Calculated properties

formula & space group & case & theory & remark & result & experiment \\
\hline
corundum-type V$_2$O$_3$ & R-3c, no. 167 & spins ferromagnetic & PBE+U & doubtful: it relaxed to a cell whose proportions differ from the given one's by over 8% & volume 10.8 Å³/atom & V2O3 (R-3c): volume 9.88 Å³/atom (diffraction) \\
ordered TlGaS$_{0.5}$Se$_{1.5}$ & P3m1, no. 156 & - & HSEsol & doubtful: the step to a band edge, which was taken from another method's bands, may not hold here & calculated band gap 0.55 eV & - \\
BiSbS3 & Immm & at 6 GPa & LDA & - & density of states within about 0.2 eV of the Fermi level 0.326 states/eV per atom & - \\
Ta2Nb3N5 & R-3m & - & LDA & - & density of states within about 0.2 eV of the Fermi level 0.458 states/eV per atom & - \\
ordered AlTe$_{0.25}$Se$_{0.5}$S$_{0.25}$ & P3, no. 143 & -1% biaxial strain in the (0001) plane & PBE+D3(BJ) & - & volume 24.8 Å³/atom & - \\
ordered Hf$_{0.75}$Zr$_{0.25}$O$_2$ & C2/c, no. 15 & - & PBE & - & energy relative to the P-4m2 order -0.258 meV/atom & - \\
15R-SiC & R3m, no. 160 & +1.2% biaxial strain in the (0001) plane & PBEsol & - & strain normal to the (0001) plane -0.246 % & - \\
NbMo2CN2 & P3m1 & - & r2SCAN & - & density of states within about 0.2 eV of the Fermi level 0.322 states/eV per atom & - \\
Au$_3$CuSn$_4$ & C2/m, no. 12 & +1% biaxial strain in the (001) plane & PBEsol & - & volume 21.6 Å³/atom & - \\
YAH (YAlO$_3$) & - & -0.8% uniaxial strain along [1-100] & r2SCAN & - & lattice constant a 3.432 Å; lattice constant c 11.42 Å; density 4.647 g/cm³; mean distance to the nearest neighbour 1.927 Å; shortest distance from Y to its first shell of neighbours 2.244 Å; longest distance from Y to its first shell of neighbours 2.249 Å & unstrained YAlO3 (Pnma): density 5.37 g/cm³ (298 K, Ce-activated); unstrained YAlO3 (hexagonal, P63/mmc): a = 3.678, c = 10.52 Å \\
AlPO$_4$ & P-42$_1$m, no. 113 & - & HSE06 & - & calculated band gap 5.53 eV & AlPO4 (phase not stated): optical gap 8.1 eV \\
NiAg$_3$ & Pm-3m, no. 221 & - & PBEsol & - & mean Fermi velocity 4.938 10⁵ m/s; shear modulus (Hill average) 37.75 GPa; Young's modulus (Hill average) 103.7 GPa; elastic constant C11 161.5 GPa; elastic constant C12 124.2 GPa; elastic constant C44 60.32 GPa & - \\
MnCuZnAl & P4mm & at 8 GPa & WC & - & magnetic moment 0.56 μB/atom & - \\
Pd & Fm-3m & -3% biaxial strain in the (110) plane, other dimensions held & PBE & - & density of states within about 0.2 eV of the Fermi level 2.079 states/eV per atom; mean Fermi velocity 2.985 10⁵ m/s; energy relative to the unstrained cell 34.78 meV/atom; mean in-plane stress, positive in tension -13.66 GPa & - \\
ZrNbCN & R3m & +2% biaxial strain in the (0001) plane, other dimensions held & PBEsol & - & mean distance to the nearest neighbour 2.263 Å; shortest distance from Zr to its first shell of neighbours 2.301 Å; longest distance from Zr to its first shell of neighbours 2.324 Å & - \\
ordered GeS$_{0.5}$Se$_{1.5}$ & C2, no. 5 & +1% biaxial strain in the (100) plane & PBE & - & lattice constant a 11.04 Å; lattice constant b 6.129 Å; lattice constant c 6.005 Å; density 3.971 g/cm³; mean distance to the nearest neighbour 2.331 Å; shortest distance from Ge to its first shell of neighbours 2.263 Å & - \\